1. NbWO4 (P-421m): r²SCAN-L electronic density of states near the Fermi level (within about 0.4 eV) 0.357 states/eV per atom
2. cubic CaAl2La (Fm-3m, No. 225): BLYP elastic constant C44 36.81 GPa, VRH Poisson's ratio 0.244, longitudinal sound velocity vl (polycrystalline) 4.515 km s⁻¹, isotropic aggregate VS 2.628 km s⁻¹, Debye temperature derived from elastic moduli 285.6 K
3. Sn7C3 (Imm2): PET-OMat-S (machine-learned potential) (remark: without LO-TO splitting) top zone-centre optical mode 601 1/cm
4. orthorhombic lanthanum oxysulfide (Pnnm, No. 58): DFT-r2SCAN ⟨ε∞⟩ 5.175, zero-frequency electronic refractive index (directional average) 2.275; vs measured: La2O2S (P-3m1): electronic permittivity 4.67, refractive index 2.21
5. rhombohedral WRu3Si4 (R3, No. 146): r²SCAN+D3(BJ) ΔEf -0.53 eV/atom
6. MgZnGe2As4 (I-4): DFT (LDA) calculated band gap 0.25 eV
7. monoclinic Y6C2NO3 (C2/m, No. 12), at 2 GPa: DFT-r2SCAN (remark: without LO-TO splitting) top zone-centre optical mode 570 1/cm
8. CdSc4C2S (P-6m2): DFT-r2SCAN electronic density of states near the Fermi level (within about 0.2 eV) 0.517 states/eV per atom
9. trigonal RbSrBiBr6 (P312, No. 149): CAM-B3LYP calculated band gap 7.13 eV
10. orthorhombic ordered Zn0.5Hg0.5Se0.25Te0.75 (Pmm2, No. 25): PET-OMat-S (machine-learned potential) ΔEf -0.33 eV/atom
11. trigonal Rh2CuAl9 (P-3m1, No. 164): DFT-PBEsol minimum optical phonon frequency ω_min at the Γ point (imaginary modes negative) 81.84 1/cm
12. trigonal GeSSe (P-3m1, No. 164): optB88-vdW volume per atom 22.1 Å³/atom